Simulation summary

Calculations on fcc Ir [Fm-3m] (+2.4% uniaxial strain along [001]) with DFT-PBEsol yield a calculated E_g of 0.00 eV. In the lab, unstrained Ir (Fm-3m) shows a band gap of 0 eV (a metal, no gap).

Calculations on cubic perovskite CsCaF3 with HSE06@PBE yield a calculated E_g of 9.25 eV.

With HSE06@PBE, we obtain for B3 BeS a calculated E_g of 4.06 eV. When it is measured, the band gap is 5.5 eV.

With DFT-r2SCAN, we obtain for B1 TiC (under uniaxial strain of -0.5% in the [111] direction) a calculated E_g of 0.00 eV.

With PW91, we obtain for cristobalite-like BPO4 (pressure: 3 GPa) a calculated E_g of 7.65 eV.

With revPBE, we obtain for GaAlN2 [P3m1] a calculated E_g of 2.52 eV.

With DFT-PBEsol, we obtain for K2Te [Fm-3m] a calculated E_g of 2.15 eV.

Calculations on cubic perovskite KMgF3 [Pm-3m] (cell parameters taken from RbMgF3) with HSE06@PBE yield a calculated E_g of 9.10 eV.

Calculations on cubic ZrC ((001) biaxial strain, ε = +1.5%) with DFT-PBEsol yield a calculated E_g of 0.00 eV.

Calculations on 3R-LaCuO2 with DFT-HSE06 yield a calculated E_g of 3.90 eV.

With DFT-PBEsol, we obtain for AlN ((0001) biaxial strain, ε = +1.2%) a calculated E_g of 3.82 eV. Experiment gives unstrained AlN (wurtzite, P63mc) a band gap of 6.2 eV (300 K, direct).

With RPBE+D3, we obtain for zincblende ZnS [F-43m] (+2.25% shear deformation between [001] and [110]) a calculated E_g of 2.24 eV. In experiments on unstrained ZnS (sphalerite, F-43m), the band gap is 3.6 eV.